* orthorhombic SnS (Pnma, #62), under biaxial strain of -2.4% in the (010) plane, other dimensions fixed: HSE06 (remark: doubtful: the k-points may have missed a band edge, or a crossing of bands) calculated band gap 0.9 eV [observed: unstrained SnS (orthorhombic, Pnma): band gap 1.07 eV (ceramic)]
* Sr2TiPbO6 (P4/mmm): PBE (remark: doubtful: the gap is so narrow that the bands may be inverted) hole mass (harmonic mean over directions) 0.553 m_e
* alpha-AlH₃, +2% uniaxial strain parallel to [0001]: PBE calculated smallest direct gap 2.083 eV [observed: unstrained AlH3 (R-3c): optical gap 3.72 eV (powder, UV-vis diffuse reflectance absorption edge)]
* monoclinic Si₂GeO₆ (C2, #5), -0.8% (010) biaxial strain: MACE-MPA-0 (machine-learned potential) lowest optical phonon at the zone centre (negative if imaginary) 117.8 cm⁻¹